Calculated properties

LDA gives nickel disilicide (NiSi2) in Fm-3m (remark: without LO-TO splitting) a highest optical phonon frequency at Γ of 336 cm⁻¹.
r2SCAN predicts that NaMgAs in P4/nmm (-1.5% axial strain in the [100] direction) has a c lattice constant of 7.139 Å, a ρ_calc of 2.988 g/cm^3, a mean nearest-neighbor separation of 2.766 Å, a min. Mg–1NN distance of 2.664 Å, a d_max from Mg to its first coordination shell of 2.684 Å and a strain averaged over the two transverse directions of 0.220 %. In the lab, unstrained NaMgAs (P4/nmm) shows a = 4.417, c = 7.13 Å (diffraction).
SCAN predicts that silver arsenide (Ag3As) in Pmm2 (+1% isotropic strain within the (001) plane) has an electronic DOS in a window of about ±0.2 eV centered on the Fermi energy of 0.304 states/eV per atom and a mean magnitude of the group velocity on the Fermi surface of 7.461 10⁵ m/s.
r²SCAN+rVV10 predicts that RbAsF6 in R-3 has an electron band mass of 0.86 m₀.
PBE predicts that InAu2Sb3 in Imm2 has an electronic DOS in a window of about ±0.2 eV centered on the Fermi energy of 0.467 states/eV per atom.
LDA gives Sn4SSeTe2 in Pm an atomic volume of 27.9 Å³/atom.
revPBE gives SrCaMn2O5 in Pmmm an electronic DOS in a window of about ±0.2 eV centered on the Fermi energy of 0.117 states/eV per atom, a spin polarization near E_F of 40.91 % and a maximum local spin moment of 3.136 μ_B.
PBEsol predicts that wurtzite gallium phosphide in P63mc (+0.5% axial strain in the [1-100] direction) has a hole eff. mass (directional harmonic avg.) of 0.271 m₀, a strain energy E_s of 0.174 meV atom⁻¹ and a uniaxial stress (+ tensile, − compressive) of 0.705 GPa. Measurements on unstrained GaP (cubic, F-43m) find a hole mass of 0.6 m_e.
SCAN gives AgS3 in Im-3m (remark: doubtful) an electronic DOS in a window of about ±0.2 eV centered on the Fermi energy of 0.440 states/eV per atom and a mean magnitude of the group velocity on the Fermi surface of 6.855 10⁵ m/s.
PET-MAD-S 1.6+D3(BJ) (machine-learned potential) predicts that HfZrS2Se2 in P3m1 has an atomic volume of 23.8 Å³/atom.
PBEsol predicts that TiMoN2 in P63/mmc (-2% isotropic strain within the (0001) plane) has an electronic DOS in a window of about ±0.2 eV centered on the Fermi energy of 0.571 states/eV per atom.
PET-OMat-S (machine-learned potential) predicts that Ti2ZrNbGe2Si6 in C222 (-1.6% biaxial strain in the (010) plane) has an atomic volume of 15.1 Å³/atom.
GLLB-SC gives Cd3Zn3TeS2Se3 in P31m an electron band mass of 0.12 m₀.
MACE-MPA-0 (machine-learned potential) predicts that InBNP in P3m1 (remark: without LO-TO splitting) has a highest optical phonon frequency at Γ of 548 cm⁻¹.
PBE predicts that calcium fluoride (CaF2) in P4/mmm has a ρ_calc of 3.054 g/cm^3, a mean nearest-neighbor separation of 2.407 Å, a lattice parameter a of 3.748 Å, a c lattice constant of 3.022 Å and a minimum nearest-neighbour distance for Ca of 2.407 Å. In experiments on CaF2 (fcc, Fm-3m), the density is 3.181 g/cm³.
HSEsol gives ordered Cd0.5Zn0.5S in P-4m2 a theoretical bandgap energy of 2.47 eV.